Computed values

Crystal, Symmetry, Case, observed, Method, Remark, Result
trigonal IrCu3Ag2, "P-3m1, No. 164", -, -, LDA, -, "near-Fermi-level density of states (DOS, window half-width ≈ 0.2 eV) 0.516 states/eV per atom"
monoclinic Al5NP3Sb, "Cm, No. 8", -, -, PBEsol, -, "near-Fermi-level density of states (DOS, window half-width ≈ 0.4 eV) 0.099 states/eV per atom; highest phonon frequency at q = 0 for the cell used in the calculation 654.6 cm^-1"
Al5AsSb4, I-4m2, -, -, PBEsol, -, aggregate shear-wave velocity VS 2.706 km/s; Debye temperature derived from elastic moduli 295.4 K
orthorhombic RbNbSe3, "Cmc21, No. 36", -, -, r2SCAN, -, cell volume per atom 29.7 Å3/atom
Zr2PtPd, Cmmm, -, -, PBEsol, -, cell volume per atom 18.0 Å3/atom
tetragonal SrLu2S2H4, "I4/mmm, No. 139", -, -, r2SCAN, -, calculated direct band gap 2.133 eV
hexagonal WNiGa, "P-62m, No. 189", -, -, LDA, -, "near-Fermi-level density of states (DOS, window half-width ≈ 0.2 eV) 1.076 states/eV per atom"
tetragonal GdYBi, "I4/mmm, No. 139", -, -, HISS, -, calculated band gap 0.00 eV
Ga3AlSb2As2, Amm2, -, -, PBEsol, -, heat of formation -0.20 eV atom⁻¹
BaTiNb2O8, P-3m1, -, -, PET-OMat-S+D3(BJ) (machine-learned potential), -, cell volume per atom 17.3 Å3/atom
monoclinic MgCd2BeTe4, "Pm, No. 6", -, -, HLE17, -, calculated direct band gap 2.006 eV
Sc2O2S, Immm, -, -, PBEsol, -, εs 15.5
tetragonal CaAgMgSi2, "I-4m2, No. 119", on the lattice of CaAgZnSi2, -, HISS, -, lowest Γ-point phonon frequency excluding acoustic modes (imaginary reported as negative) 126.5 cm^-1
cubic SnTe, -, -, volume 31.55 Å³/atom (diffraction), PET-OMat-S (machine-learned potential), -, cell volume per atom 32.8 Å3/atom
RhIn2, Cmc21, "+3% uniaxial strain along [001], other dimensions held", -, HSE06, -, "near-Fermi-level density of states (DOS, window half-width ≈ 0.2 eV) 0.273 states/eV per atom; E(ε) − E(0) 8.214 meV/atom; uniaxial stress (+ tensile, − compressive) 3.880 GPa"
orthorhombic ordered W0.5Mo1.5Nb, "Cmmm, No. 65", -, -, WC, -, "near-Fermi-level density of states (DOS, window half-width ≈ 0.2 eV) 0.534 states/eV per atom"
rhombohedral ordered Sn0.125Ge0.125Si0.75, "R3, No. 146", -, -, HSEsol+SOC, -, "near-Fermi-level density of states (DOS, window half-width ≈ 0.2 eV) 0.077 states/eV per atom"
rhombohedral MgPb2Ge2S5, "R3m, No. 160", -, -, r2SCAN, -, cell volume per atom 22.0 Å3/atom
orthorhombic Al3PAsSb, "C2221, No. 20", -, -, PBEsol, -, B0 69 GPa
LiZrPdAl, F-43m, -, -, vdW-DF-cx, -, heat of formation -0.61 eV atom⁻¹
alpha-VIr, -, -0.5% uniaxial strain along [100], -, HSE06, without LO-TO splitting, highest phonon wavenumber at q = 0 (without LO–TO splitting) 397 cm^-1
orthorhombic Ca4ZnCd3Si4, "Imm2, No. 44", -, -, vdW-DF-C09, -, "near-Fermi-level density of states (DOS, window half-width ≈ 0.4 eV) 0.229 states/eV per atom"
InGa5Sb6, P3m1, -3% biaxial strain in the (10-10) plane, -, HSE12s, -, calculated direct band gap 0.195 eV; E(ε) − E(0) 21.42 meV/atom; mean biaxial stress (tension positive) -4.106 GPa
tetragonal Ti3Au, "P4/mmm, No. 123", +1% biaxial strain in the (001) plane, -, LDA+SOC, -, "near-Fermi-level density of states (DOS, window half-width ≈ 0.2 eV) 1.026 states/eV per atom; average Fermi velocity 1.991 10⁵ m/s"